- Co2Ga2SiO8 (C2/m): PBE+U a 11.94 Å, b-axis lattice constant 2.936 Å, cell length c 9.286 Å, β angle of the conventional unit cell 126.1 °
- Ag2TaSbO6 (R-3), +1.8% shear strain between [1-100] and [0001]: PBE (remark: doubtful) hole effective mass (harmonic mean over directions) 1.999 mₑ
- Ag2NiSn (P4/nmm, #129): PET-MAD-S 1.6 (machine-learned potential) cell volume per atom 16.6 Å^3/atom
- orthorhombic zinc germanium nitride (Pna2_1, #33): HSE06@PBE calculated band gap 3.26 eV; vs lab value: band gap 3.3 eV (approximate value)
- PbCdSSe (P-6m2, #187): rev-vdW-DF2 formation energy per atom -0.37 eV atom⁻¹
- Ru3Ir (Pmm2, #25), biaxial ε_∥ = -1.5%, (010) plane: LAK N(E) within ~0.2 eV of E_F 0.775 states/eV per atom, avg. Fermi velocity v_F 6.138 10⁵ m/s
- PbSnPSb (R3m, #160): PET-MAD-S 1.6+D3(BJ) (machine-learned potential) elastic stiffness constant C11 54.42 GPa, elastic stiffness constant C12 20.63 GPa, elastic stiffness constant C13 10.00 GPa, elastic stiffness constant C33 25.63 GPa, elastic stiffness constant C44 -1.63 GPa
- Ag2TaNbS6 (Pmc2_1, #26): rev-vdW-DF2 formation energy per atom -0.78 eV atom⁻¹
- 15R-SiC (R3m), -0.5% biaxial strain in the (0001) plane: r2SCAN lattice strain Δd/d_0 of the (0001) planes 0.089 %
- InGaPSb (Pmm2), -2.4% biaxial strain in the (001) plane, other dimensions held: CHGNet 0.3.0 (machine-learned potential) (remark: doubtful: it relaxed to a cell whose proportions differ from the given one's by over 8%) lowest optical-branch frequency at the BZ center (negative for an imaginary mode) 51.43 1/cm
- zinc-blende cadmium sulphide, -1% uniaxial strain parallel to [111]: AM05 E_strained − E_unstrained 0.513 meV per atom, uniaxial normal stress (compression negative) -0.651 GPa
- ordered MoS1.5Se0.5 (P3m1, #156), +0.5% uniaxial strain parallel to [1-100]: HSE06@PBE calculated band gap 1.16 eV; vs lab value: MoS1.5Se0.5 (alloy, P63/mmc): optical gap 1.79 eV (1 layer, photoluminescence)